Computed values

At the CHGNet 0.3.0 (machine-learned potential) level, ordered GaP0.25Sb0.75 [No. 8] (-1.6% biaxial strain in the (001) plane) (remark: without LO-TO splitting) shows a highest Γ-point phonon frequency of 249 cm^-1.
At the GFN1-xTB (tight binding) level, ordered In0.8Al0.2N [No. 44] (+1.2% uniaxial strain along [010]) (remark: without LO-TO splitting) shows a highest Γ-point phonon frequency of 475 cm^-1.
At the rev-vdW-DF2 level, GaS [R-3m] (-1.5% uniaxial strain along [0001]) (remark: without LO-TO splitting) shows a highest Γ-point phonon frequency of 354 cm^-1. Experimentally, GaS (3R rhombohedral R-3m) has a highest zone-centre phonon of 362 cm⁻¹ (film, Raman).
At the MACE-MPA-0 (machine-learned potential) level, Al1 Ga1 Ti1 [No. 129] (remark: without LO-TO splitting) shows a highest Γ-point phonon frequency of 311 cm^-1.
According to HSE, Ru1 Si2 Zr1 [No. 166] (remark: without LO-TO splitting) has a highest Γ-point phonon frequency of 389 cm^-1.
According to PET-OMAD-S+D3(BJ) (machine-learned potential), Ag2 Cd1 S4 Si1 [No. 31] (+1.6% biaxial strain in the (010) plane) (remark: without LO-TO splitting) has a highest Γ-point phonon frequency of 525 cm^-1.
At the GGA-PBEsol level, ScS [P-6m2] (remark: without LO-TO splitting) shows a highest Γ-point phonon frequency of 325 cm^-1.
According to r²SCAN, Sn2GePb5 [Cmm2] (+2% biaxial strain in the (001) plane) (remark: without LO-TO splitting) has a highest Γ-point phonon frequency of 181 cm^-1.
According to GGA-PBEsol, ordered Cs1.5Rb0.5AuP [No. 6] (+1.5% biaxial strain in the (001) plane) (remark: without LO-TO splitting) has a highest Γ-point phonon frequency of 300 cm^-1.
At the PET-OMAD-S (machine-learned potential) level, Mg1 Se4 Tl2 [No. 111] (remark: without LO-TO splitting) shows a highest Γ-point phonon frequency of 291 cm^-1.
At the r²SCAN level, Cu2 Se3 Si1 [No. 44] (at 0.5 GPa) (remark: without LO-TO splitting) shows a highest Γ-point phonon frequency of 430 cm^-1.
According to GGA-PBEsol, Ni3InSn2 [P6/mmm] (-1.5% biaxial strain in the (0001) plane) (remark: without LO-TO splitting) has a highest Γ-point phonon frequency of 270 cm^-1.
At the r²SCAN level, Co1 Ni1 O2 Te2 [No. 99] (+2.4% biaxial strain in the (001) plane) (remark: doubtful: the cells may be in different spin or electronic states, so their differences needn't come from the stated change; without LO-TO splitting) shows a highest Γ-point phonon frequency of 548 cm^-1.
At the GGA-PBEsol level, Mo1 Nb3 W2 [No. 10] (+0.75% uniaxial strain along [001]) (remark: without LO-TO splitting) shows a highest Γ-point phonon frequency of 248 cm^-1.
At the r²SCAN level, Cd1 Te3 Zn2 [No. 157] (remark: without LO-TO splitting) shows a highest Γ-point phonon frequency of 181 cm^-1.
According to r²SCAN, Hg2 In2 Sr1 [No. 139] (remark: without LO-TO splitting) has a highest Γ-point phonon frequency of 125 cm^-1.
At the rVV10 level, Hf2 S3 Se3 Zr1 [No. 156] (at 2 GPa) (remark: without LO-TO splitting) shows a highest Γ-point phonon frequency of 318 cm^-1.
According to GGA-PBEsol, Na2 O4 Si1 Sr1 [No. 121] (remark: without LO-TO splitting) has a highest Γ-point phonon frequency of 847 cm^-1.
At the SevenNet-0 (machine-learned potential) level, Ni1 P4 Ru4 Zn3 [No. 215] (remark: without LO-TO splitting) shows a highest Γ-point phonon frequency of 343 cm^-1.
According to r2SCAN+D3(BJ), I6 Mg2 Zn1 [No. 12] (on the lattice of Mg2CdI6) (remark: without LO-TO splitting) has a highest Γ-point phonon frequency of 243 cm^-1.
At the GGA-PBEsol level, Cu3Au-type PtCu3 (+2.4% biaxial strain in the (001) plane, other dimensions held) (remark: without LO-TO splitting) shows a highest Γ-point phonon frequency of 216 cm^-1.
At the Stillinger-Weber (force field) level, ordered ZnSe0.6Te0.4 [No. 44] (remark: without LO-TO splitting) shows a highest Γ-point phonon frequency of 321 cm^-1.
At the r²SCAN level, Au1 Pt1 Ru1 V1 [No. 47] (remark: doubtful; without LO-TO splitting) shows a highest Γ-point phonon frequency of 210 cm^-1.
At the GGA-PBEsol level, Al5 As1 Ga1 P5 [No. 8] (+1% biaxial strain in the (001) plane) (remark: without LO-TO splitting) shows a highest Γ-point phonon frequency of 434 cm^-1.
According to HSE, SiSe2 [Pa-3] (remark: without LO-TO splitting) has a highest Γ-point phonon frequency of 339 cm^-1. Experimentally, SiSe2 (bulk chain structure of edge-sharing tetrahedra, Ibam) has a highest zone-centre phonon of 515 cm⁻¹ (Raman).
According to HSE, rock-salt InN [No. 225] (+3% uniaxial strain along [110]) (remark: without LO-TO splitting) has a highest Γ-point phonon frequency of 337 cm^-1. Measurements on InN (F-43m) find a highest zone-centre phonon of 457 cm⁻¹ (film, Raman scattering).
According to r²SCAN, HfCuPd3Zn [R3m] (remark: without LO-TO splitting) has a highest Γ-point phonon frequency of 353 cm^-1.
At the r²SCAN level, CdS [P63mc] (at 6 GPa) (remark: without LO-TO splitting) shows a highest Γ-point phonon frequency of 332 cm^-1. Experimentally, CdS (F-43m) has a highest zone-centre phonon of 246 cm⁻¹ (film, 4.1 nm, 100 K, in situ resonant Raman).
According to optB88-vdW, Cu1 In1 Ir1 Zr1 [No. 216] (remark: without LO-TO splitting) has a highest Γ-point phonon frequency of 178 cm^-1.
According to GFN1-xTB (tight binding), Ti6O [P-31m] (-1% biaxial strain in the (11-20) plane) (remark: without LO-TO splitting) has a highest Γ-point phonon frequency of 321 cm^-1.
At the GGA-PBEsol level, Cd1 Mg2 Te6 Zn3 [No. 156] (remark: without LO-TO splitting) shows a highest Γ-point phonon frequency of 286 cm^-1.
According to GGA-PBEsol, Br2 Cl4 Cs2 Hf1 [No. 12] (+3% biaxial strain in the (100) plane) (remark: without LO-TO splitting) has a highest Γ-point phonon frequency of 302 cm^-1.